Computed values

KNO2 (potassium nitrite) [Amm2] by MACE-MPA-0 (machine-learned potential) (remark: doubtful: it relaxed to a cell whose proportions differ from the given one's by over 8%) -> mean atomic volume 17.9 A^3/atom; vs observed: KNO2 (Cm): volume 18.41 Å³/atom (diffraction)
NbSi3CGe3 [Pmm2] by DFT-r2SCAN -> mean atomic volume 18.9 A^3/atom
CdI2-type nickel dioxide, -1.6% axial strain in the [1-100] direction by SevenNet-0+D3(BJ) (machine-learned potential) -> mean atomic volume 9.7 A^3/atom
BiSb3STe5 [Pm] by SevenNet-0+D3(BJ) (machine-learned potential) -> mean atomic volume 30.6 A^3/atom